Simulation summary

- L10 TiGa in P4/mmm, +2.4% biaxial strain in the (001) plane, other dimensions held: WC density of states within about 0.2 eV of the Fermi level 0.734 states/eV per atom, mean Fermi velocity 4.122 10⁵ m/s
- C5Hf2Ta3 in No. 166, uniaxial [1-100] strain of +1%: RPBE density of states within about 0.2 eV of the Fermi level 0.257 states/eV per atom, energy relative to the unstrained cell 1.737 meV/atom, uniaxial stress, positive in tension 4.613 GPa
- C15 ScAl2 in Fd-3m, at 9 GPa: PBEsol density of states within about 0.2 eV of the Fermi level 0.586 states/eV per atom, melting point 2070 K; vs observed: ScAl2 (Fd-3m) at ambient pressure: melting point 1693 K
- Ba2OTe in No. 166, (11-20) biaxial strain, ε = +1.5%: GW (G0W0@PBE) theoretical band gap 1.9 eV; vs observed: unstrained Ba2OTe (P4/nmm): optical gap 3.0 eV (approximate value)
- AlGaNP in No. 160, at 6 GPa: PBE volume 15 Å³/atom
- SnPtS2Se2 in P3m1: PBE+D3(BJ) volume 22 Å³/atom
- cubic perovskite barium zirconium oxide: PBE (remark: without LO-TO splitting) highest zone-center phonon frequency 472 cm-1; vs observed: highest zone-centre phonon 516 cm⁻¹ (cubic perovskite, single crystal, infrared reflectivity with Kramers-Kronig analysis)
- ordered In0.5Al0.5N in No. 8, uniaxial [100] strain of -3%: LDA lattice constant a 11.66 Å, lattice constant b 3.303 Å, lattice constant c 5.705 Å, density 5.735 g/cm³, mean distance to the nearest neighbour 1.935 Å, shortest distance from In to its first shell of neighbours 2.070 Å
- FeNi in No. 221: r²SCAN density of states within about 0.2 eV of the Fermi level 1.317 states/eV per atom, mean Fermi velocity 3.134 10⁵ m/s, spin polarisation near the Fermi level -78.92 %, largest spin moment on one atom 3.098 μB; vs observed: Fe0.5Ni0.5 (alloy, Fm-3m): ordered moment 2.6 μB (for Fe, neutron diffraction and magnetometry)
- CeHg2In3Rh in No. 115: MACE-MPA-0 (machine-learned potential) formation energy -0.3 eV/atom
- NbTa2C3 in P-3m1: PBE formation energy -0.7 eV/atom
- HfZrO4 in P21, -1.2% biaxial strain in the (001) plane: PET-OMAD-S (machine-learned potential) volume 11 Å³/atom
- ordered Si0.5Ge0.5 in No. 44: PBEsol theoretical band gap 0.3 eV; vs observed: Si0.5Ge0.5 (alloy, amorphous): optical gap 1.43 eV (film, hydrogenated a-Si,Ge:H, about 50 at.% Ge, magnetron sputtered, Tauc plot)
- HfGeO4 (hafnium germanate) in No. 59: HSE06@PBE theoretical smallest direct gap 3.192 eV
- CO2 (carbon dioxide) in No. 122: r2SCAN+D3(BJ)-ATM volume 8 Å³/atom; vs observed: CO2 (Pa-3): volume 14.82 Å³/atom (150 K, diffraction)
- PbSe (lead monoselenide), free-standing 2D crystal, -0.5% in-plane uniaxial strain perpendicular to the shortest lattice vector: PBEsol (remark: doubtful) hole mass (harmonic mean over directions) 0.114 m_e